Calculated properties

BaFH (Pnma) by r2SCAN -> electronic permittivity by r2SCAN 3.11
NaOH (Pbcm) by r2SCAN -> volume 9.5 Å³/atom; vs observed: NaOH (P21/m): volume 10.98 Å³/atom (diffraction)
Ba3La4O9 (R3) by r2SCAN -> net moment 0.00 μB/atom
FeP2W (P63/mmc), (0001)-oriented surface by RPBE -> barrier to splitting gaseous CO in RPBE 1.37 eV, barrier to splitting adsorbed CO in RPBE 3.12 eV, transition-state energy for splitting CO in RPBE 1.37 eV, adsorption energy of whole CO in RPBE -1.76 eV, energy of CO's fragments side by side in RPBE -0.40 eV
AcAlGe (Imma), (112) surface by r2SCAN -> work function 3.63 eV
O2Pb (P-3m1) by r2SCAN+rVV10 -> density 9.25 g/cm³, energy above competing phases 157 meV/atom, cohesive energy 3.81 eV/atom; vs observed: O2Pb (P42/mnm): density 9.643 g/cm³ (293 K), cohesive energy 3.354 eV per atom (298.15 K, atomisation enthalpy at 298 K)
O2ScTl (R-3m) by HSE06 -> calculated least direct gap 1.74 eV
C49 HfSi2 (Cmcm) by PBE -> volume 16.4 Å³/atom; vs observed: volume 16.23 Å³/atom (diffraction)
Cl2Sn (P4/nmm) by HSE06+D3 -> volume 24.3 Å³/atom; vs observed: Cl2Sn (Pnma): volume 26.49 Å³/atom (diffraction)
perovskite HfS3Sr, P substituting for S (P(S)) by r2SCAN+rVV10 -> room-temperature width of the emission band 0.41 eV, defect's Huang-Rhys factor 19.9
F6MgSr2 (C2/c) by r2SCAN -> energy of formation -4.01 eV/atom
O4TeTh (Pca21) by r2SCAN+D4 -> energy of formation -2.66 eV/atom
delafossite LuAgO2 (R-3m) by r2SCAN+rVV10 -> density 8.48 g/cm³, energy above competing phases 10 meV/atom, cohesive energy 5.86 eV/atom
Cs4F7Li3 (C2) by r2SCAN -> calculated least direct gap 5.98 eV
BaHInSi (R-3m), (0001)-oriented surface by r2SCAN+rVV10 -> surface energy 0.41 J/m2
AuMoS2 (P-6m2) by PBE -> energy of formation -0.48 eV/atom
Ru: the Ru(0001) surface with 1 B and 2 C added, structure f871f3 by PBEsol -> energy from the start -0.97 eV
AsCuOTh (P4/nmm) by HSE06+D3 -> volume 15.8 Å³/atom
LiTlO2 (I41/amd) by r2SCAN -> calculated band gap 0.63 eV
F2O3Pt2 (C2/c) by r2SCAN -> density 10.23 g/cm³, energy above competing phases 91 meV/atom, cohesive energy 3.92 eV/atom
−1 charge state of the defect formed by inserting 3 C, 1 O and 1 H into silicon (structure 714855) by PBEsol -> energy from the start -2.54 eV
Br6Ca2Hg (C2/m) by rev-vdW-DF2 -> energy of formation -1.53 eV/atom
Al2CaLiPt2 (P-3m1) by r2SCAN+rVV10 -> volume 17.9 Å³/atom
Al3GeLa (P4/mmm) by PBE -> energy of formation -0.38 eV/atom
C2Cr2Ru (Cmcm) by r2SCAN -> density 7.72 g/cm³, energy above competing phases 170 meV/atom, cohesive energy 5.53 eV/atom, states at Fermi level 0.38 per eV per atom
Pd3Rb2Sb (R-3m) by r2SCAN -> energy of formation -0.26 eV/atom
antiperovskite CHo3Sn by PBEsol -> energy of formation -0.70 eV/atom
AlLiN4Si2 (I-4) by r2SCAN -> density 3.16 g/cm³, energy above competing phases 35 meV/atom, cohesive energy 5.57 eV/atom
CsRbS2 (Pmmn) by HSE06 -> calculated band gap 2.81 eV
BaCe4Rh5 (P21/m), no spin by PBE -> energy of formation -0.63 eV/atom
cubic Laves phase LaRu2, (111)-oriented surface by r2SCAN -> work function 2.38 eV
NV⁻ centre (cap: Ge) in β-SiC with isotope fractions f(¹³C) = 1.3% and f(²⁹Si) = 3.9% by PBE (216 sites) and PyCCE -> nuclear memories per centre 0.614, Ramsey time T2* 0.647 µs, Hahn-echo time T2 1.50 ms